Compound & Symmetry & Case & Method & Remark & Result & experiment \\
\hline
calcite-type InBO$_3$ & - & - & GGA-PBEsol & - & atomic volume 10 Å³/atom & volume 10.36 Å³/atom (296 K, diffraction) \\
In3GaP4 & Cm & -1% uniaxial strain along [001] & r²SCAN & - & longest In bond length in the first coordination shell 2.566 angstrom; mean lateral strain ε$_{lat}$ 0.263 % & - \\
PtPdSi & F-43m, #216 & - & GGA-PBE & without LO-TO splitting & maximum zone-center phonon frequency (no LO-TO splitting) 312 cm-1 & - \\
Ba2RuNbO6 & P4/mmm & - & PW91 & doubtful: it includes the strain energy of another functional's geometry & ΔE$_f$ -2.5 eV per atom & - \\
Pb6TeS2Se3 & Cm & - & GGA-PBE & - & atomic volume 31 Å³/atom & - \\
ZrCoGe$_2$Si$_2$ & R3m, #160 & - & r²SCAN & - & atomic volume 16 Å³/atom & - \\
FeCo$_2$S$_4$ & Fd-3m, #227 & - & RPBE & - & DOS within ~0.4 eV of E$_F$ 0.798 states/eV per atom; polycrystalline shear modulus in the Voigt-Reuss-Hill approximation 47.96 GPa; Young's modulus E in the Hill approximation 128.6 GPa; elastic modulus C$_{11}$ 200.1 GPa; elastic modulus C$_{12}$ 102.2 GPa; elastic modulus C$_{44}$ 47.32 GPa & - \\
Si$_2$CO$_6$ & C2, #5 & -2.4% [010] uniaxial strain & DFT-LDA & - & harmonic average of the effective mass of holes over crystal directions 3.106 mₑ; strain energy 2.190 meV per atom; uniaxial stress (+ tensile, − compressive) -2.556 GPa & - \\